Simulation summary

1. tetragonal WMoCaBaO8 (I-4): DFT-PBE conduction-band effective mass 2.32 m0
2. monoclinic lutetium tantalate (LuTaO4) (P2/c): DFT-PBE ρ 9.138 g/cc, mean distance to the closest neighbouring atom 1.982 Å, b 5.772 Å, length of lattice vector c 5.262 Å, β (conventional cell) 93.50 deg, average distance from the Lu site to its 8 nearest neighbors 2.454 Å [experiment: a = 5.237, b = 5.424, c = 5.058 Å (M'-type fergusonite, P2/a, ceramic, P2/a setting, powder XRD, on the paper's own axes); LuTaO4 (phase not stated): density 9.75 g/cm³]
3. SiO2 (P6222): DFT-PBEsol cell parameter a 5.086 Å, length of lattice vector c 5.566 Å, ρ 2.400 g/cc, mean distance to the closest neighbouring atom 1.617 Å [experiment: a = 4.997, c = 5.458 Å (β-quartz, high-temperature phase, listed with 575 C), density 2.53 g/cm³ (β-quartz)]
4. bcc iron: DFT-PBE cell parameter a 2.839 Å, ρ 8.103 g/cc, mean distance to the closest neighbouring atom 2.459 Å [experiment: a = 2.866 Å (bcc, powder XRD), density 7800 kg/m³ (purified)]
5. Nb4Al3C6 (P63/mmc): revTPSS calculated E_gap 0.00 eV
6. tetragonal Sn2GeSiO8 (I-4): DFT-PBEsol formation energy per atom -1.90 eV per atom
7. WC (P63mc), on the lattice of WN: PET-MAD-S 1.6 (machine-learned potential) G_Hill 62.04 GPa, Young's modulus (Voigt–Reuss–Hill average) 175.1 GPa, elastic stiffness constant C11 514.6 GPa, elastic stiffness constant C12 203.3 GPa, elastic stiffness constant C13 208.1 GPa, elastic stiffness constant C33 734.5 GPa [experiment: unstrained WC (P-6m2): shear modulus 280 GPa, Young's modulus 690 GPa (297 K, approximate)]
8. Rb2Mn3GeF12 (R-3m): PBE+U largest atomic spin magnetic moment 4.670 μ_B
9. Bi2Sb2Se3Te3 (R3m): PBE+D3(BJ) (remark: doubtful: the gap is so narrow that the bands may be inverted) conduction-band effective mass 0.12 m0
10. rhombohedral CuAuLi4Sb2 (R3m), (0001) biaxial strain, ε = +3%: mBJ calculated E_gap 0.16 eV
11. trigonal PtCr2Se2Te4 (P3m1), +3% biaxial strain parallel to (0001), zero out-of-plane strain: rev-vdW-DF2 mean distance to the closest neighbouring atom 2.654 Å, shortest Te–neighbor distance in the first coordination shell 2.695 Å, maximum distance from Te to its first-shell neighbors 2.758 Å
12. orthorhombic iron diantimonide (FeSb2) (Pnnm): DFT-PBE cell volume per atom 20.6 Å^3/atom [experiment: volume 20.32 Å³/atom (diffraction)]